Ba2HfZrO6 (P4/mmm) by r2SCAN -> calculated E_g 3.83 eV
CuPt-ordered In2AsSb by PBEsol -> cell parameter a 4.459 angstrom, c lattice constant 21.88 angstrom, volumetric mass density 5.636 g/cm^3, ⟨d_NN⟩ 2.686 angstrom
GdBi (Fm-3m), (111)-plane biaxial strain: +0.8% by PET-OMat-S (machine-learned potential) -> average volume per atom 33.3 Å3/atom
TiS2 (P-3m1), (0001)-plane biaxial strain: +1.5% by PBEsol (remark: doubtful) -> electronic DOS in a window of about ±0.2 eV centered on the Fermi energy 0.169 states/eV per atom
SnGe7 (Cm), [010], [100] shear strain component = +4.5% by PET-OMat-S (machine-learned potential) -> energy difference ΔE with respect to the unstrained lattice 4.677 meV per atom, τ 1.302 GPa
TiCo (Pm-3m) by rSCAN (remark: not the ground state; doubtful: it includes the strain energy of another functional's geometry) -> heat of formation -0.41 eV/atom [lab value: formation enthalpy = -82.6 kJ/mol (298 K, direct synthesis calorimetry)]
YAlO3 (R-3c), +2.25% (0001) biaxial strain, out-of-plane dimension fixed by HSE06@PBE -> calculated E_g 6.77 eV
Mn2RuNbO6 (R3) by PBE (remark: not the ground state) -> net magnetization 0.90 μB per atom
BiVS4 (P-6m2), +1.2% uniaxial strain parallel to [1-100] by LDA -> electronic DOS in a window of about ±0.2 eV centered on the Fermi energy 0.784 states/eV per atom, spin polarization around the Fermi energy -26.90 %, maximum local spin moment 0.694 Bohr magnetons
CsTlFBr (P4mm) by PET-MAD-S 1.6 (machine-learned potential) -> isotropic shear modulus μ (Hill approximation) 4.54 GPa, modulus of elasticity (Hill average) 12.37 GPa, elastic constant C11 21.69 GPa, elastic constant C12 11.21 GPa, elastic constant C13 10.60 GPa, elastic constant C33 27.27 GPa
TaTeSe, ultrathin sheet, uniaxial strain of +2.4% in the sheet plane, transverse to the shortest primitive vector by r2SCAN+rVV10 -> work function Φ 5.21 eV
LiYTa (P63/mmc), at the lattice parameters of LiScTa by LDA+U -> electronic DOS in a window of about ±0.2 eV centered on the Fermi energy 1.160 states/eV per atom
AlSb (F-43m) by PBEsol (remark: doubtful) -> average volume per atom 29.1 Å3/atom [lab value: volume = 28.86 Å³/atom (diffraction)]
NbMo3C2N2 (Pm), -1.6% biaxial strain in the (010) plane by optB88-vdW -> calculated E_g 0.00 eV
Cu2CdSnO4 (C2/m), +1.5% (001) biaxial strain, out-of-plane dimension fixed by r2SCAN -> ⟨d_NN⟩ 1.941 angstrom, smallest first-neighbour distance of tin 2.051 angstrom, longest center-to-vertex distance in the Sn coordination polyhedron 2.145 angstrom
Sn2GeSi (Pmm2), (001)-plane biaxial strain: +0.5% by LDA -> electronic DOS in a window of about ±0.2 eV centered on the Fermi energy 0.060 states/eV per atom, energy difference ΔE with respect to the unstrained lattice 0.328 meV per atom, average in-plane stress (σ_xx + σ_yy)/2 (tensile > 0) 0.475 GPa
Al4SbAs3 (P-43m), +1.5% (001) biaxial strain, out-of-plane dimension fixed by PBEsol -> energy difference ΔE with respect to the unstrained lattice 4.842 meV per atom, average in-plane stress (σ_xx + σ_yy)/2 (tensile > 0) 2.100 GPa
CdSnN2 (R3m) by PET-OMAD-S (machine-learned potential) -> elastic constant C44 33.00 GPa, polycrystalline Poisson's ratio ν (Hill average) 0.350, polycrystalline longitudinal elastic wave velocity v_l 4.941 km/s, isotropic aggregate V_S 2.372 km/s, elastic Debye temperature θ_D 317.1 K
α-Cs3Sb2Cl9 (P321), (11-20)-plane biaxial strain: -2.25% by GLLB-SC -> calculated minimum direct band gap 3.864 eV [lab value: unstrained Cs3Sb2Cl9 (orthorhombic beta phase, Pnma): optical gap = 2.86 eV (UV-vis absorption)]
Na2FeVF7 (Ima2) by r2SCAN -> maximum local spin moment 3.830 Bohr magnetons
TaNb2VO10 (Pm), +1.5% uniaxial strain parallel to [100] by r2SCAN+D3(BJ) -> cell parameter a 6.665 angstrom, length of lattice vector b 3.733 angstrom, c lattice constant 6.692 angstrom, volumetric mass density 5.762 g/cm^3, ⟨d_NN⟩ 1.818 angstrom, smallest first-neighbour distance of tantalum 1.810 angstrom
SiO2 (P6222), (10-10)-plane biaxial strain: +1.5% by HSE06@PBE -> calculated E_g 7.34 eV [lab value: unstrained SiO2 (phase not stated): band gap = 9.0 eV (indirect)]
HgZnS2 (P3m1), +1.6% strain along [0001], no Poisson relaxation by HSE06@PBE -> calculated minimum direct band gap 1.210 eV
NaTmO2 (I41/amd), (001)-plane biaxial strain: -3% by PBE -> strain component in the direction normal to (001) 3.900 %
Ge (Fm-3m), at 1.5 GPa by PET-MAD-S 1.6 (machine-learned potential) -> average volume per atom 18.7 Å3/atom [lab value: Ge (Fd-3m) at ambient pressure: volume = 22.64 Å³/atom (298 K, diffraction)]
Zn5SSe4 (R3m), (0001)-plane biaxial strain: +0.5% by PET-MAD-S 1.6+D3(BJ) (machine-learned potential) -> average volume per atom 21.8 Å3/atom
rutile GeO2 (P42/mnm) by PBE -> calculated E_g 1.20 eV [lab value: optical gap = 5.35 eV (rutile, direct-allowed transition)]
InGa3O6 (R-3), R-3 order with 50% unlike pairs by SevenNet-l3i5 (machine-learned potential) -> average volume per atom 10.8 Å3/atom
L12 Pt3Al, at the lattice parameters of Pt3In by CHGNet 0.3.0 (machine-learned potential) -> frequency of the lowest Γ-point optical mode (negative values denote imaginary frequencies) 31.79 cm^-1
HT-clinoenstatite MgSiO3, -1% uniaxial strain parallel to [010] by PBEsol -> electron effective mass m* 0.43 m_0
HfO2 (P42/nmc), 10 GPa by HSE06@PBE -> calculated E_g 6.40 eV [lab value: HfO2 (amorphous) at ambient pressure: band gap = 5.7 eV (electron energy loss spectroscopy)]
HfTiO4 (P-4m2) by revPBE -> average volume per atom 11.0 Å3/atom